Computed values

According to PBEsol, VCo₂ in Immm (cell parameters taken from VPt₂) (remark: doubtful) has a Poisson's ratio (Hill average) of 0.167, a longitudinal speed of sound in a polycrystal of 3.828 km/s, a transverse speed of sound in a polycrystal of 2.421 km/s and an elastic Debye temperature of 327.7 K.
At the PET-OMat-S (machine-learned potential) level, HfNbMo₂N₄ in P-3m1 (ordered P-3m1 structure with 33% unlike-atom pairs) shows a bulk modulus of 299 GPa.
At the r²SCAN+D3(BJ) level, MoClI₃ in P6₃mc (cell parameters taken from HfClI₃) shows a largest spin moment on one atom of 1.595 μB.
At the PBEsol level, manganese aluminium boride MAB phase ((100) biaxial strain, ε = -2.4%) shows a lattice constant a of 2.914 Å, a lattice constant b of 10.73 Å, a lattice constant c of 2.731 Å, a density of 6.162 g/cm³, a mean distance to the nearest neighbour of 1.980 Å and a shortest distance from Al to its first shell of neighbours of 2.210 Å. When Mn2AlB2 (Cmmm) is measured, a = 2.921, b = 11.071, c = 2.897 Å (single crystal, 296 K, single-crystal X-ray diffraction, on the paper's own axes).
According to HSE06, Zn₇Cu in Fmmm (under biaxial strain of -4.5% in the (010) plane, other dimensions fixed) has a theoretical band gap of 0.00 eV.
According to SevenNet-0 (machine-learned potential), Lu4CGa2 in I4/mmm has an energy of formation of -0.49 eV/atom.
According to rMS-RPBEl, Pb₂CdZnSe₄ in Pm has a hole mass (harmonic mean over directions) of 0.636 m_e.
At the HSEsol level, MgHgGe₂P₄ in I-4 shows a theoretical smallest direct gap of 1.732 eV.
According to DD-RSH-CAM, CS2 in P42/mnm has a theoretical smallest direct gap of 5.150 eV.
At the MS2 level, Fe₈Al₃ in R-3m (FM) shows a density of states within about 0.4 eV of the Fermi level of 0.724 states/eV per atom, a spin polarisation near the Fermi level of -30.29 % and a largest spin moment on one atom of 2.326 μB.
At the r2SCAN level, Al4Se4TeS in Pmm2 shows a hole mass (harmonic mean over directions) of 1.550 m_e.
At the MACE-MPA-0 (machine-learned potential) level, MgCdZnTe3 in P63mc shows a bulk modulus of 38 GPa.
At the PBEsol+DMFT level, RuNi2Pt2Pd in P4/mmm (-2% biaxial strain in the (001) plane) shows a largest lasting moment of a d shell in the paramagnet of 0.347 μB, a largest instantaneous moment of a d shell of 1.604 μB and a mass enhancement of the quasiparticles of 1.779.
At the LDA level, SrGa₂As₂ in R-3m shows a volume of 23.6 Å³/atom.
At the r2SCAN level, CdVF6 in Fm-3m (spins alternating (001) planes) shows a net moment of 0.00 μB/atom.
At the MS-B86bl level, MgHg₃S₂Se₂ in R3m ((0001) biaxial strain, ε = +2%) shows a volume of 28.1 Å³/atom.